| formula | space group | case | lab value | functional | remark | result |
|---|---|---|---|---|---|---|
| Na2AsS2Cl | Pc | - | - | rev-vdW-DF2 | - | formation energy from the elements -1.07 eV/atom |
| cubic NaYIr₄ | F4̄3m, no. 216 | - | - | r²SCAN | - | average volume per atom 17.3 Å³/atom |
| Na2LiAlF6 | P-1 | - | - | r²SCAN+rVV10 | - | formation energy from the elements -3.43 eV/atom |
| rhombohedral Ba₂Ni₉B₆ | R3̄c, no. 167 | - | volume 12.41 Å³/atom (diffraction) | r²SCAN | - | average volume per atom 12.1 Å³/atom |
| orthorhombic CaIrIn₄ | Pmma, no. 51 | - | - | phonons alone in r²SCAN, at 300 K | - | electron mean free path λ at 300 K (r2SCAN) 16.0 nm |
| ReO3-type scandium(III) fluoride | - | - | - | HSE | - | computed direct gap Eg^dir 9.31 eV |
| ThPa3Co4Sn4 | I-42m | - | - | r²SCAN | - | electrical resistivity due to phonon scattering at 300 K in the direction of highest conductivity, calculated with r²SCAN 189.56 micro-ohm cm; r2SCAN electrical resistivity anisotropy ratio (max/min) 1; electrical resistivity due to phonon scattering at 77 K, calculated with Ziman's formula and the r2SCAN functional 41.37 micro-ohm cm; temperature coefficient of the phonon-limited resistivity at 300 K in r2SCAN 0.342 % per K; r2SCAN Drude scattering time τ at 300 K 6.7 fs; unscreened plasma frequency ωp from the r²SCAN functional 1.97 eV |
| Pb2HgBr6 | P-1 | - | - | r²SCAN | - | smallest principal value of the conduction-band effective mass tensor 0.72 m_0; electron effective mass in the heaviest direction 3.26 m_0; electron DOS mass 1.66 m_0; energy of the next band above the CBM at the same k-point, relative to the CBM 1.12 eV; minimum CB to CB+1 separation ΔE_min around the CBM 0.96 eV; effective hole mass mh* along the direction of smallest mass 1.60 m_0 |
| tetragonal LaPt₂Hg₂ | I4/mmm, no. 139 | - | - | r²SCAN | - | computed bandgap energy 0.00 eV |
| hexagonal moly disulfide | P6̄m2, no. 187 | start: r²SCAN | - | GW (G₀W₀@r²SCAN) | - | computed bandgap energy 1.73 eV |
| monoclinic Tl₂CuNbSe₄ | C2, no. 5 | - | - | a calculation of effective masses (r²SCAN on HSE06's structure, without spin-orbit coupling) | - | average hole effective mass 1.54 m_0; electron DOS mass 0.97 m_0; smallest principal value of the conduction-band effective mass tensor 0.83 m_0; electron effective mass in the heaviest direction 1.42 m_0; energy of the next band above the CBM at the same k-point, relative to the CBM 0.56 eV; valence-band DOS effective mass 2.79 m_0 |
| KAgTe | P63/mmc | - | - | r²SCAN+rVV10 | - | average volume per atom 30.7 Å³/atom |
| rhombohedral KRhTe₂ | R3̄m, no. 166 | - | - | r²SCAN+rVV10 | - | magnetic moment per atom 0.00 μB per atom |
| trigonal SrCdSbH | P3m1, no. 156 | - | - | r²SCAN, for one domain at 0 K | - | abs(d33) 14.9 pC/N |
| hexagonal LiPbAs | P6₃mc, no. 186 | - | - | r²SCAN | - | formation energy from the elements -0.35 eV/atom |
| rhombohedral LuYTe₃ | R3̄, no. 148 | - | - | r²SCAN+rVV10 with independent particles and r²SCAN+rVV10's gap, where absorption reaches 1 per μm | by direct transitions alone, 0.26 eV above the indirect gap | threshold energy hν for an absorption coefficient of 1 per micron 1.68 eV |